Relaxed structures from a DFT study of interstitial Ti in MgAl2O4 (Fd-3m)

They can include metastable forms and reference structures, such as a clean host or a free molecule. Learned potentials proposed many of the starting structures, and made any amorphous part.

A periodic cell (Al24Mg12O48Ti, charge +4), relaxed in r2SCAN with forces of up to 0.16 eV/Å left:
85
Lattice="-8.0847 -4.0424 4.0424 -4.0424 4.0424 8.0847 -4.0424 8.0847 -4.0424" pbc="T T T"
Al -4.036 6.096 -2.038
O -6.054 6.217 -1.914
O -9.965 3.971 -0.087
O -4.181 6.239 -0.132
O -6.12 8.032 -0.103
Al -2.059 2.033 -0.018
Al -8.079 4.014 0.033
Al -6.024 6.066 -0.006
O -3.997 1.888 0.111
O -6.183 4.22 0.126
O -7.984 6.14 0.081
Mg -7.064 1.002 1.043
Mg -11.114 5.103 0.977
Mg -6.234 8.516 1.801
O -10.218 1.909 1.888
O -2.208 1.915 1.894
Al -4.084 2.123 1.938
O -7.967 4.206 1.905
O -6.182 6.086 1.901
O -8.162 8.026 1.932
Al -1.985 0.055 1.971
Al -6.067 4.086 2.034
Al -8.108 6.042 2.042
O -8.231 -0.101 2.132
Al -10.117 0.014 2.051
O -3.995 0.087 2.073
O -5.971 2.178 2.149
O -12.264 3.974 2.134
O -9.979 6.197 2.115
Mg -4.427 -1.856 2.218
O -4.172 3.964 2.163
Mg -9.109 3.042 3.008
Mg -4.942 6.958 3.159
O -8.245 -1.891 3.946
O -10.06 -0.102 3.938
O -4.19 2.033 3.94
O -5.96 3.96 3.947
O -8.162 6.217 3.899
O -9.902 7.953 3.853
Al -8.177 -0.009 4.027
Ti -4.21 0.167 4.023
Al -6.203 2.136 4.043
Al -12.07 4.091 4.006
Al -10.082 6.05 4.026
O -6.193 8.239 3.972
O -6.075 0.129 4.146
O -8.02 1.885 4.135
Al -4.043 4.043 4.092
O -11.993 5.994 4.148
Al -8.069 8.105 4.096
O -10.213 4.155 4.166
O -7.996 10.01 4.156
Mg -10.947 9.011 4.915
Mg -11.144 1.043 5.048
Mg -7.097 5.072 5.071
O -8.007 0.099 5.942
O -12.166 4.178 5.927
O -10.22 5.969 5.942
O -7.983 8.217 5.95
O -6.24 1.9 5.951
O -3.976 4.125 5.976
Al -6.161 -0.004 6.091
Al -8.141 2.011 6.053
Al -10.125 4.049 6.071
Al -12.085 6.159 6.064
O -10.023 2.132 6.2
O -8.216 3.903 6.159
O -5.986 6.202 6.167
O -13.966 6.268 6.201
O -12.194 8.16 6.194
Mg -9.156 -1.039 7.079
Mg -5.093 3.02 7.067
Mg -9.118 7.098 7.082
O -10.025 3.926 7.964
Al -8.127 4.064 8.007
O -12.19 6.21 7.972
Al -10.164 1.994 8.087
O -8.223 2.141 8.127
Al -14.131 6.14 8.109
O -10.244 0.084 8.203
O -6.248 4.149 8.202
O -12.009 1.857 8.26
O -10.277 1.877 10.003
Al -10.187 -0.013 10.11
Al -12.14 2.018 10.145

A periodic cell (Al24Mg12O48Ti, charge +2, atomic moments summing to 1.7 μB), relaxed in r2SCAN with forces of up to 0.15 eV/Å left:
85
Lattice="-8.0847 -4.0424 4.0424 -4.0424 4.0424 8.0847 -4.0424 8.0847 -4.0424" pbc="T T T"
Al -4.037 6.084 -2.04
O -6.018 6.186 -1.958
O -5.975 7.95 -0.152
O -9.968 3.939 -0.1
O -4.151 6.182 -0.139
Al -2.051 2.08 0.021
Al -8.065 4.019 0.027
Al -6.001 6.034 0.016
O -3.977 1.949 0.12
O -6.171 4.161 0.107
O -7.954 5.965 0.112
Mg -7.057 1.002 1.04
Mg -11.087 5.081 0.986
Mg -7.665 9.855 1.778
O -3.965 0.135 1.942
O -10.232 1.935 1.892
O -2.171 1.95 1.921
O -7.974 4.14 1.914
O -6.176 5.943 1.912
Al -10.106 0.02 2.036
Al -1.981 0.06 2.007
Al -4.069 2.088 1.995
Al -6.07 4.05 2.029
Al -10.162 8.04 2.049
O -5.966 2.157 2.145
O -12.243 3.938 2.091
O -4.167 3.96 2.143
Al -8.074 6.012 2.062
O -9.971 6.15 2.136
O -8.178 7.965 2.115
O -8.211 -0.083 2.152
Mg -4.472 -1.758 2.277
Mg -9.104 3.025 3.04
Mg -5.085 7.097 3.018
O -8.223 -1.908 3.945
O -10.01 -0.081 3.941
O -4.188 2.134 3.946
O -8.166 6.151 3.937
O -9.926 7.913 3.897
Ti -4.05 0.007 4.049
Al -6.141 2.065 4.041
O -5.972 3.938 3.951
Al -12.146 4.057 4.048
Al -4.078 4.08 4.03
Al -10.092 6.021 4.037
O -7.967 9.997 4.008
Al -8.08 0.001 4.053
Al -8.048 8.038 4.061
O -6.167 0.15 4.208
O -7.992 1.919 4.196
O -10.216 4.139 4.159
O -12.004 5.966 4.155
O -6.168 8.214 4.166
Mg -10.987 8.983 4.939
Mg -11.123 1.034 5.06
Mg -7.078 5.047 5.082
O -12.016 4.14 5.948
O -10.214 5.962 5.945
O -7.995 8.233 5.933
O -7.984 0.119 6.009
O -6.126 1.914 6.015
O -3.949 3.995 5.96
Al -8.105 2.016 6.097
Al -10.122 4.037 6.065
Al -12.114 6.036 6.056
O -9.995 2.123 6.208
O -8.19 3.908 6.209
O -13.958 6.224 6.195
O -5.97 6.18 6.197
O -12.234 8.149 6.182
Mg -9.141 -1.024 7.114
Mg -9.107 7.095 7.06
Mg -5.196 3.159 7.202
O -10.016 3.928 7.976
O -12.188 6.188 7.962
Al -10.189 2.019 8.072
O -8.217 2.146 8.135
Al -8.136 4.104 8.081
Al -14.08 6.081 8.113
O -10.259 0.118 8.2
O -12.081 1.911 8.223
O -6.258 4.23 8.243
O -10.31 1.876 9.99
Al -10.113 0.008 10.114
Al -12.154 2.063 10.129

A periodic cell (Al24Mg12O48Ti, atomic moments summing to 1.6 μB), relaxed in r2SCAN with forces of up to 0.31 eV/Å left:
85
Lattice="-8.0847 -4.0424 4.0424 -4.0424 4.0424 8.0847 -4.0424 8.0847 -4.0424" pbc="T T T"
Al -4.061 6.04 -2.008
Al -6.076 8.033 -2.043
O -5.977 6.154 -1.922
O -10.034 3.926 -0.089
O -4.181 6.153 -0.127
O -5.99 7.949 -0.146
Al -2.003 2.02 0.004
Al -8.116 4.036 0.003
O -6.215 4.105 0.029
Al -6.091 6.034 -0.018
O -3.909 1.912 0.102
O -7.999 5.926 0.105
Mg -6.297 9.808 0.29
Mg -7.12 0.99 1.002
Mg -11.159 5.006 1.019
Ti -8.375 8.806 1.313
O -6.071 5.802 1.819
O -3.938 0.109 1.877
Al -6.052 4.021 1.926
O -7.991 4.15 1.896
O -10.254 1.942 1.976
O -2.131 1.9 2.015
Al -4.081 2.026 1.968
O -5.978 2.163 2.05
O -8.201 -0.115 2.15
Al -10.106 0.02 2.09
O -12.268 3.908 2.137
O -4.131 3.909 2.079
Al -8.03 6.044 2.051
O -10.107 6.028 2.266
Al -10.28 7.869 2.259
O -7.314 7.713 2.401
Mg -5.058 -0.997 3.033
Mg -9.159 3.11 3.018
Mg -5.277 7.132 2.967
O -5.98 3.987 3.838
Al -6.193 2.127 3.939
O -4.164 2.199 3.857
O -8.174 -1.886 3.965
O -9.982 -0.117 3.983
Al -8.054 0.048 3.991
O -6.194 0.262 3.952
Al -4.104 4.108 3.99
O -8.239 6.101 4.006
O -8.06 1.969 4.106
Al -12.171 3.985 4.053
Al -10.11 5.98 4.14
O -10.108 7.845 4.097
Al -8.026 8.036 4.08
O -10.298 4.127 4.208
O -12.239 5.937 4.174
O -7.985 9.97 4.196
O -6.075 8.232 4.338
Mg -11.141 1.036 5.04
Mg -7.047 5.02 5.087
Mg -11.171 9.092 5.105
O -6.22 2.181 5.805
O -7.939 0.196 5.894
O -3.954 4.191 5.933
Al -8.074 2.108 6.016
O -12.082 4.137 5.972
O -10.3 5.91 5.997
O -7.979 8.172 5.989
Al -10.183 4.014 6.109
Al -12.177 6.054 6.122
O -10.003 2.113 6.185
O -8.26 3.976 6.184
O -14.088 6.196 6.198
O -5.949 6.167 6.206
O -12.293 7.968 6.186
Mg -9.03 -0.862 6.926
Mg -9.113 7.034 7.049
Mg -5.031 3.014 7.068
O -8.189 2.119 7.947
O -10.012 3.921 7.994
O -12.273 6.18 7.998
Al -10.126 2.026 8.077
Al -8.094 4.042 8.076
Al -14.17 6.046 8.127
O -10.238 0.014 8.183
O -12.038 1.936 8.153
O -6.156 4.163 8.201
O -10.217 1.903 9.969
Al -12.143 2.041 10.087
Al -10.143 0.013 10.151

A periodic cell (Al24Mg12O48Ti, charge -2, atomic moments summing to 1.6 μB), relaxed in r2SCAN with forces of up to 0.39 eV/Å left:
85
Lattice="-8.0847 -4.0424 4.0424 -4.0424 4.0424 8.0847 -4.0424 8.0847 -4.0424" pbc="T T T"
Al -4.032 6.028 -2.053
Al -6.043 8.021 -2.074
Al -2.042 4.05 -2.008
O -5.915 6.094 -2.014
O -5.961 7.806 -0.249
Al -6.015 5.976 -0.104
O -4.122 6.1 -0.146
Al -1.994 2.025 -0.005
O -9.96 4.009 -0.017
Al -8.064 4.062 0.022
O -6.13 4.088 0.043
O -7.856 5.9 -0.044
O -3.898 1.92 0.106
Mg -6.39 9.342 0.758
Mg -11.246 4.989 0.971
Mg -7.055 0.997 1.067
O -6.044 5.859 1.786
O -3.913 0.11 1.889
O -2.057 1.901 1.918
Al -5.996 4.078 1.926
O -7.952 4.245 1.887
Al -7.962 6.278 1.864
O -10.212 1.93 1.98
Al -3.977 2.033 2.018
O -5.914 2.232 2.048
O -8.237 -0.115 2.102
O -12.259 3.843 2.12
O -4.064 3.924 2.116
O -7.116 8.002 2.098
Al -10.374 7.616 2.434
O -10.664 5.865 2.487
Mg -9.181 3.205 2.959
Mg -5.227 7.11 2.997
Mg -5.056 -0.976 3.122
O -6.268 0.381 3.785
O -5.927 4.032 3.818
Al -7.97 8.207 3.821
O -8.185 -1.874 3.896
O -10.004 -0.119 3.917
Al -6.274 2.203 3.879
O -4.016 2.166 3.913
O -8.257 6.213 3.886
Al -8.079 0.07 3.975
Al -12.169 3.946 4.046
Al -4 4.067 4.026
O -8.128 2.028 4.065
O -10.815 7.58 4.146
Al -10.115 5.927 4.189
O -7.866 10.12 4.193
O -10.294 4.088 4.271
O -6.093 8.255 4.275
O -12.532 5.714 4.381
Mg -7.086 5.056 5.016
Mg -11.067 1.022 5.055
Mg -11.225 9.103 5.109
Ti -4.73 0.712 5.363
O -6.266 2.284 5.704
O -7.996 0.187 5.853
O -7.99 8.188 5.888
Al -8.075 2.09 6.006
O -3.925 4.18 5.963
O -10.281 5.881 6.034
O -12.034 4.075 6.064
Al -14.142 8.129 6.143
O -9.984 2.122 6.214
Al -10.181 3.993 6.154
O -8.265 4.009 6.174
Al -12.169 6.059 6.164
O -5.972 6.159 6.163
O -14.048 6.296 6.348
O -12.269 7.975 6.261
Mg -5.059 2.958 7.05
Mg -9.063 7.042 7.013
Mg -8.899 -1.008 7.122
O -8.164 2.167 7.939
O -9.986 3.921 8.033
Al -10.09 2.016 8.106
Al -8.076 4.058 8.077
O -12.211 6.194 8.064
O -10.159 0.111 8.222
O -12.018 1.925 8.178
O -6.148 4.153 8.167
Al -14.104 6.121 8.182
O -10.198 1.937 10.011
Al -12.141 2.039 10.077

A periodic cell (Al24Mg12O48Ti, charge -4), relaxed in r2SCAN with forces of up to 0.18 eV/Å left:
85
Lattice="-8.0847 -4.0424 4.0424 -4.0424 4.0424 8.0847 -4.0424 8.0847 -4.0424" pbc="T T T"
Al -3.981 6.043 -2.099
Al -6.001 7.994 -2.131
O -5.87 6.096 -2.044
O -3.979 6.12 -0.264
O -5.796 7.755 -0.299
Al -2.049 1.991 -0.062
Al -5.929 5.963 -0.065
O -9.898 4.044 -0.024
Al -7.995 4.102 0.032
O -6.095 4.077 0.048
O -7.793 5.922 -0.026
O -3.937 1.877 0.1
Mg -11.222 5.063 0.904
Mg -6.028 8.992 1.041
Mg -7.067 0.999 1.149
O -5.505 5.746 1.702
O -2.009 1.796 1.753
Al -8.442 6.391 1.792
O -3.907 0.053 1.877
O -10.133 1.964 1.948
O -7.944 4.366 1.859
Al -6.002 4.086 2.027
O -7.121 7.742 2.012
O -8.327 -0.097 2.108
Al -3.929 1.92 2.11
O -5.93 2.236 2.084
O -12.18 3.9 2.05
O -10.266 5.917 2.294
Al -10.439 8.024 2.346
O -4.006 3.729 2.356
Mg -9.124 3.261 2.959
Mg -5.192 7.023 3.054
Mg -5.074 -0.91 3.212
Al -7.952 8.28 3.653
O -6.436 0.399 3.763
O -6.31 4.09 3.832
O -8.249 -1.86 3.866
O -10.132 -0.12 3.926
O -3.157 1.866 3.902
Al -12.053 3.935 3.916
O -8.356 6.357 3.886
Al -8.217 0.076 3.987
Al -6.357 2.255 3.997
O -10.767 7.742 4.049
O -8.247 2.022 4.148
Al -10.21 6.051 4.102
O -10.26 4.155 4.249
O -6.099 8.288 4.215
O -7.799 10.196 4.204
Al -3.956 3.536 4.259
O -12.289 5.769 4.263
Mg -7.271 5.178 5.018
Ti -4.584 0.913 5.116
Mg -11.26 9.187 5.096
Mg -11.31 0.981 5.17
O -8.213 0.084 5.873
O -7.976 8.224 5.891
O -6.517 1.897 5.994
Al -8.297 2.03 6.047
O -12.115 4.172 6.041
O -10.26 5.941 5.996
Al -10.231 4.037 6.145
O -3.89 4.203 6.074
O -6.043 6.169 6.146
Al -6.129 8.116 6.056
O -10.153 2.148 6.232
O -8.33 3.979 6.177
Al -12.083 6.141 6.177
Al -14.109 8.179 6.177
O -13.94 6.306 6.349
O -12.211 8.012 6.262
Mg -5.042 2.815 6.947
Mg -9.035 7.063 7.011
Mg -9.243 -1.08 7.135
O -8.325 2.164 7.97
O -10.053 3.968 8.024
Al -8.119 4.031 8.067
O -6.191 4.058 8.086
O -12.152 6.233 8.082
Al -10.216 2.034 8.158
Al -14.05 6.151 8.184
O -10.179 0.16 8.331
O -12.048 2.003 8.27
Al -12.181 2.039 10.079
O -10.207 1.99 10.081

A periodic cell (Al24Mg12O48Ti, charge -4, atomic moments summing to 1.5 μB), relaxed in r2SCAN with forces of up to 0.26 eV/Å left:
85
Lattice="-8.0847 -4.0424 4.0424 -4.0424 4.0424 8.0847 -4.0424 8.0847 -4.0424" pbc="T T T"
Al -3.983 6.06 -2.102
Al -6.003 8.005 -2.129
Al -2.08 4.089 -2.026
O -5.875 6.108 -2.042
O -3.987 6.127 -0.272
O -5.811 7.769 -0.286
Al -2.039 1.999 -0.08
Al -5.927 5.971 -0.064
O -9.897 4.051 -0.019
Al -7.993 4.101 0.03
O -6.097 4.079 0.046
O -7.797 5.933 -0.015
O -3.935 1.881 0.083
Mg -11.225 5.069 0.908
Mg -6.167 9.017 1.036
Mg -7.057 1.001 1.137
O -1.99 1.798 1.717
O -5.476 5.739 1.691
Al -8.409 6.356 1.817
O -3.9 0.048 1.86
O -10.14 1.979 1.946
O -7.94 4.37 1.863
Al -5.976 4.087 2.024
O -8.32 -0.075 2.111
Al -3.921 1.922 2.065
O -5.917 2.232 2.091
O -12.189 3.909 2.054
O -7.103 7.667 2.062
O -4.011 3.731 2.348
O -10.279 5.928 2.313
Al -10.461 7.94 2.353
Mg -9.125 3.259 2.967
Mg -5.205 7.038 3.036
Mg -5.06 -0.915 3.185
O -6.412 0.402 3.744
Al -7.936 8.246 3.692
O -3.21 1.845 3.788
O -6.308 4.092 3.824
O -8.235 -1.843 3.861
O -10.131 -0.107 3.922
Al -12.076 3.947 3.942
O -8.36 6.33 3.911
Al -8.205 0.076 3.984
Al -6.364 2.264 3.982
Al -10.208 6.036 4.127
O -10.727 7.737 4.073
O -8.231 2.018 4.157
O -6.087 8.301 4.227
O -7.809 10.195 4.194
Al -3.952 3.491 4.283
O -10.267 4.15 4.25
O -12.299 5.781 4.266
Mg -7.255 5.168 5.028
Mg -11.253 9.184 5.094
Ti -4.677 0.912 5.202
Mg -11.326 0.995 5.172
O -8.212 0.066 5.877
O -7.977 8.232 5.877
O -6.5 1.855 6.026
O -12.106 4.169 6.032
O -10.263 5.934 6.007
Al -8.284 2.015 6.06
Al -10.228 4.029 6.143
O -3.874 4.247 6.099
O -6.035 6.182 6.141
O -10.143 2.14 6.229
O -8.318 3.964 6.172
Al -12.097 6.13 6.168
Al -14.107 8.186 6.178
O -13.934 6.308 6.347
O -12.21 8.019 6.262
Mg -5.034 2.871 6.95
Mg -9.038 7.07 6.999
Mg -9.282 -1.097 7.128
O -8.321 2.153 7.968
O -10.038 3.969 8.016
Al -8.115 4.026 8.06
O -6.191 4.064 8.073
O -12.152 6.237 8.084
Al -10.218 2.031 8.152
Al -14.052 6.157 8.181
O -10.191 0.15 8.333
O -12.043 2.043 8.266
O -10.189 1.998 10.069
Al -12.169 2.064 10.071

A periodic cell (Al24Mg12O48Ti, charge -4, atomic moments summing to 2.7 μB), relaxed in r2SCAN with forces of up to 0.13 eV/Å left:
85
Lattice="-8.0847 -4.0424 4.0424 -4.0424 4.0424 8.0847 -4.0424 8.0847 -4.0424" pbc="T T T"
Al -5.989 7.968 -2.193
Al -3.979 6.025 -2.134
Al -2.066 4.082 -2.008
O -5.863 6.085 -2.049
O -3.965 6.128 -0.304
O -5.764 7.773 -0.324
Al -2.113 1.98 -0.055
Al -5.903 5.959 -0.069
O -9.911 4.056 -0.033
Al -8 4.117 0.032
O -6.118 4.065 0.036
O -7.812 5.945 0.039
O -3.975 1.849 0.052
Mg -11.202 5.113 0.903
Mg -7.168 0.997 1.068
Mg -5.979 8.932 1.108
Mg -3.34 5.004 1.159
O -5.39 5.652 1.685
O -3.859 -0.061 1.774
O -2.056 1.743 1.752
O -10.138 1.982 1.918
O -7.926 4.376 1.912
Al -8.306 6.289 1.895
O -12.164 3.894 1.984
Al -5.986 4.003 2.058
O -6.982 7.584 2.099
O -8.288 -0.067 2.219
O -6.225 2.195 2.181
O -10.193 6.115 2.168
Al -3.912 1.76 2.339
O -4.065 3.595 2.363
Mg -9.07 3.177 2.98
Mg -5.196 7.018 3.015
Mg -5.038 -0.907 3.115
Al -7.914 8.216 3.666
Al -12.029 3.958 3.848
O -8.313 -1.882 3.9
O -6.168 4.07 3.91
O -8.327 6.321 3.877
O -10.173 -0.117 3.955
O -2.933 2.026 3.998
Al -10.22 6.12 4.035
O -10.521 7.88 4.013
Al -8.268 0.021 4.102
Al -6.322 2.179 4.09
O -7.843 10.104 4.134
O -8.213 1.953 4.186
O -10.244 4.2 4.153
O -12.185 5.86 4.18
O -6.037 8.307 4.235
O -6.422 0.132 4.254
Al -3.985 3.537 4.283
Ti -4.412 0.811 4.949
Mg -7.239 5.152 5.033
Mg -11.274 9.238 5.035
O -10.272 5.974 5.944
O -7.958 8.208 5.855
O -8.313 0.09 5.985
O -12.149 4.216 5.953
Al -8.387 2.02 6.078
O -6.625 1.97 6.119
O -8.385 3.988 6.129
Al -10.256 4.075 6.09
O -3.9 4.221 6.067
Al -12.074 6.212 6.128
O -6.043 6.196 6.144
O -10.233 2.184 6.193
O -12.216 8.08 6.229
Al -6.397 0.066 6.277
O -13.918 6.337 6.329
Mg -5.061 2.834 6.884
Mg -9.041 7.062 6.987
Mg -9.397 -1.097 7.169
O -8.412 2.193 7.967
O -10.101 4.01 7.979
Al -8.14 4.048 8.013
O -6.187 4.059 8.028
O -12.164 6.277 8.033
Al -10.27 2.101 8.152
Al -14.056 6.16 8.154
O -10.211 0.27 8.326
O -12.079 2.096 8.297
O -10.254 2.03 10.112
Al -12.202 2.062 10.108
Al -10.081 0.131 10.192

A periodic cell (Al24Mg12O48Ti, charge -3, atomic moments summing to 0.8 μB), relaxed in r2SCAN with forces of up to 0.34 eV/Å left:
85
Lattice="-8.0847 -4.0424 4.0424 -4.0424 4.0424 8.0847 -4.0424 8.0847 -4.0424" pbc="T T T"
Al -6.037 8.011 -2.072
Al -2.051 4.045 -2.011
Al -4.001 6.042 -2.035
O -5.882 6.088 -2.025
O -5.957 7.788 -0.247
O -7.794 5.831 -0.129
Al -5.986 5.953 -0.12
O -4.099 6.103 -0.135
Al -1.993 2.006 -0.005
O -9.925 4.02 -0.012
Al -8.03 4.04 0.006
O -6.085 4.058 0.043
O -3.892 1.908 0.113
Mg -6.4 9.324 0.773
Mg -11.245 4.977 0.96
Mg -7.048 0.986 1.1
O -6.031 5.854 1.764
Al -7.971 6.316 1.781
O -3.911 0.1 1.892
O -2.054 1.891 1.921
Al -5.986 4.077 1.923
O -7.93 4.236 1.867
O -10.177 1.929 2.006
Al -3.972 2.022 2.031
O -8.257 -0.129 2.095
O -5.904 2.235 2.053
O -12.252 3.855 2.147
O -4.051 3.918 2.125
O -7.09 7.993 2.107
Al -10.411 7.639 2.392
O -10.714 5.879 2.481
Mg -9.181 3.244 2.955
Mg -5.254 7.118 2.991
Mg -5.038 -0.971 3.215
O -6.32 0.396 3.752
O -5.925 4.035 3.812
Al -7.985 8.275 3.786
O -8.194 -1.881 3.895
O -10.019 -0.134 3.911
Al -6.303 2.204 3.883
O -4.013 2.163 3.922
O -8.271 6.208 3.897
Al -8.105 0.075 3.97
Al -3.999 4.061 4.036
O -8.163 2.048 4.056
Al -12.17 3.953 4.051
O -10.903 7.58 4.104
Al -10.109 5.958 4.166
O -10.301 4.109 4.271
O -6.099 8.273 4.278
O -7.808 10.205 4.258
O -12.568 5.699 4.395
Mg -7.095 5.045 5.011
Mg -11.053 1.013 5.065
Mg -11.214 9.105 5.107
Ti -4.711 0.706 5.361
O -6.315 2.315 5.691
O -8.071 0.201 5.834
O -7.978 8.204 5.906
Al -8.098 2.094 6
O -3.925 4.179 5.971
O -10.287 5.899 6.019
O -12.034 4.078 6.078
O -10 2.14 6.221
Al -10.185 4.01 6.156
O -8.284 4.023 6.184
Al -12.174 6.053 6.16
O -5.982 6.148 6.161
O -12.26 7.95 6.246
Al -14.135 8.131 6.151
O -14.047 6.296 6.362
Mg -5.043 2.865 7.043
Mg -9.036 7.023 6.999
Mg -8.877 -1.013 7.143
O -8.176 2.168 7.942
O -9.99 3.93 8.04
Al -10.095 2.023 8.12
Al -8.072 4.05 8.087
O -12.192 6.181 8.066
O -10.16 0.116 8.229
O -12.025 1.925 8.181
O -6.139 4.132 8.165
Al -14.082 6.134 8.201
O -10.195 1.943 10.026
Al -12.144 2.03 10.082

A periodic cell (Al24Mg12O48Ti, charge -3, atomic moments summing to 2.2 μB), relaxed in r2SCAN with forces of up to 0.40 eV/Å left:
85
Lattice="-8.0847 -4.0424 4.0424 -4.0424 4.0424 8.0847 -4.0424 8.0847 -4.0424" pbc="T T T"
Al -6.037 8.016 -2.073
Al -2.044 4.051 -2.003
Al -4.01 6.037 -2.036
O -5.897 6.086 -2.022
O -5.96 7.788 -0.244
O -7.817 5.855 -0.086
Al -5.997 5.961 -0.12
O -4.106 6.104 -0.143
Al -1.983 2.012 -0.007
O -9.935 4.015 -0.012
Al -8.04 4.049 0.011
O -6.101 4.069 0.03
O -3.885 1.913 0.1
Mg -6.495 9.285 0.816
Mg -11.244 4.978 0.961
Mg -7.047 0.99 1.085
O -6.017 5.853 1.759
Al -7.959 6.311 1.805
O -3.901 0.11 1.87
O -2.049 1.897 1.909
Al -5.98 4.085 1.909
O -7.933 4.244 1.875
O -10.184 1.935 2.007
Al -3.968 2.034 2.02
O -5.91 2.247 2.03
O -8.245 -0.12 2.098
O -12.259 3.849 2.134
O -4.051 3.932 2.104
O -7.12 7.943 2.154
Al -10.413 7.577 2.422
O -10.692 5.826 2.504
Mg -9.182 3.245 2.96
Mg -5.256 7.114 2.996
Mg -5.01 -0.947 3.178
O -6.301 0.41 3.739
O -5.927 4.057 3.799
Al -7.973 8.262 3.79
O -8.18 -1.873 3.896
O -10.003 -0.126 3.916
Al -6.29 2.23 3.858
O -4.041 2.196 3.889
O -8.276 6.202 3.91
Al -8.087 0.076 3.969
Al -3.996 4.072 4.025
O -8.149 2.046 4.059
Al -12.186 3.955 4.054
O -10.917 7.538 4.118
Al -10.103 5.927 4.192
O -7.82 10.168 4.248
O -10.307 4.088 4.288
O -6.084 8.272 4.291
O -12.6 5.689 4.402
Mg -7.086 5.05 5.019
Mg -11.052 1.026 5.053
Mg -11.198 9.091 5.087
Ti -4.824 0.727 5.357
O -6.302 2.333 5.68
O -8.034 0.186 5.841
O -7.975 8.198 5.911
Al -8.083 2.093 6.001
O -3.913 4.201 5.965
O -10.291 5.888 6.033
O -12.036 4.072 6.086
Al -14.133 8.13 6.148
O -9.987 2.129 6.222
Al -10.189 3.997 6.165
O -8.28 4.021 6.179
Al -12.187 6.05 6.157
O -5.97 6.156 6.162
O -12.261 7.965 6.251
O -14.042 6.291 6.367
Mg -5.007 2.894 7.021
Mg -9.044 7.026 7.002
Mg -8.9 -1.02 7.154
O -8.16 2.165 7.936
O -9.981 3.925 8.04
Al -10.083 2.022 8.12
Al -8.059 4.052 8.074
O -12.195 6.19 8.069
O -10.157 0.124 8.227
O -12.016 1.934 8.178
O -6.126 4.137 8.154
Al -14.083 6.129 8.202
O -10.181 1.952 10.024
Al -12.131 2.042 10.079

A periodic cell (Al24Mg12O48Ti, charge -1, atomic moments summing to 0.8 μB), relaxed in r2SCAN with forces of up to 0.38 eV/Å left:
85
Lattice="-8.0847 -4.0424 4.0424 -4.0424 4.0424 8.0847 -4.0424 8.0847 -4.0424" pbc="T T T"
Al -6.054 8.017 -2.051
Al -4.034 6.037 -2.029
O -5.91 6.128 -1.979
O -5.977 7.888 -0.176
O -10.008 3.953 -0.07
O -7.842 5.839 -0.124
Al -6.022 5.985 -0.093
O -4.136 6.128 -0.133
Al -1.989 2.014 0.005
Al -8.078 4.022 -0.027
O -6.146 4.055 0.039
O -3.894 1.91 0.114
Mg -6.326 9.715 0.391
Mg -7.091 0.99 1.03
Mg -11.148 5.043 1.03
Ti -8.51 8.699 1.238
O -7.991 4.209 1.849
O -6.068 5.84 1.77
O -3.933 0.104 1.895
Al -6.029 4.046 1.914
Al -7.961 6.168 1.876
O -10.237 1.943 1.966
O -2.106 1.886 1.996
Al -4.046 2.024 1.989
O -8.201 -0.113 2.145
Al -10.099 0.01 2.082
O -5.956 2.188 2.06
O -12.249 3.875 2.123
O -4.106 3.913 2.093
Al -10.344 7.779 2.298
O -7.276 7.867 2.362
O -10.924 6.145 2.545
Mg -9.162 3.162 2.981
Mg -5.27 7.113 2.99
Mg -5.053 -1.018 3.107
O -5.96 4.034 3.808
O -8.173 -1.877 3.941
O -6.221 0.324 3.918
Al -6.218 2.181 3.931
O -4.142 2.194 3.897
O -8.278 6.116 3.912
O -9.979 -0.117 3.962
Al -8.062 0.082 3.996
Al -4.054 4.101 3.996
Al -8.045 8.054 4.047
O -8.08 2.026 4.076
Al -12.176 3.974 4.066
O -10.304 4.142 4.209
Al -10.134 5.998 4.173
O -10.071 7.87 4.16
O -7.977 9.969 4.181
O -6.07 8.221 4.343
O -12.424 5.831 4.368
Mg -7.071 5.04 5.046
Mg -11.094 1.024 5.061
Mg -11.19 9.097 5.132
O -6.228 2.274 5.765
O -7.989 0.283 5.889
O -3.936 4.185 5.936
Al -8.066 2.135 6.011
O -12.059 4.077 6.028
O -10.31 5.898 6.013
O -7.955 8.158 5.974
Al -10.185 4.01 6.127
Al -14.168 8.093 6.107
O -9.991 2.141 6.191
O -8.267 4.011 6.187
Al -12.211 6.007 6.167
O -5.951 6.154 6.193
O -12.284 7.912 6.176
O -14.133 6.217 6.27
Mg -8.833 -1.051 6.941
Mg -9.079 7.009 7.03
Mg -5.034 3.014 7.062
O -8.171 2.142 7.954
O -9.997 3.921 8.016
O -12.267 6.165 8.023
Al -10.097 2.003 8.081
Al -8.088 4.045 8.093
Al -14.175 6.053 8.139
O -10.186 0.016 8.169
O -12.021 1.929 8.161
O -6.152 4.158 8.197
O -10.199 1.902 9.98
Al -12.13 2.038 10.09
